Simulation summary

Task: estimate the DFT-r2SCAN result for LuYRh2 in Amm2.
Answer: volume 20.3 Å^3/atom

Q: What does DFT-HSE06 give for HgAsO3 in P-31m?
A: The volume is 15.7 Å^3/atom.

Q: What does DFT-HSE06 give for Pt4SnSe6 in P3m1, no. 156?
A: The volume is 24.6 Å^3/atom.

Q: What does r²SCAN+rVV10 give for wurtzite CuI?
A: The volume is 26.7 Å^3/atom.
Experimentally, it has a volume of 28.51 Å³/atom (diffraction).

Task: estimate the DFT-r2SCAN result for Y4ScGaGe2 in Cmcm, no. 63.
Answer: volume 24.7 Å^3/atom

Task: estimate the DFT-r2SCAN result for LiSn in Pm-3m, no. 221.
Answer: volume 20.1 Å^3/atom
Measurements on LiSn (P2/m) find a volume of 20.53 Å³/atom (diffraction).

Q: What does DFT-r2SCAN give for K2Pd2In in P4/nmm?
A: The volume is 39.6 Å^3/atom.

Q: What does DFT-r2SCAN give for Ag2TaVO6 in Pmc21, no. 26?
A: The volume is 11.9 Å^3/atom.

Q: What does r²SCAN+rVV10 give for Sc3GaBr3 in Pm-3m, no. 221?
A: The volume is 23.2 Å^3/atom.

Task: estimate the r²SCAN+U result for Li11V2O4F9 in R-3m, no. 166.
Answer: volume 8.3 Å^3/atom

Task: estimate the r²SCAN+rVV10 result for CsIO2 in Amm2, no. 38.
Answer: volume 23.5 Å^3/atom

Task: estimate the DFT-r2SCAN result for KPd4P in P4/mmm, no. 123.
Answer: volume 20.9 Å^3/atom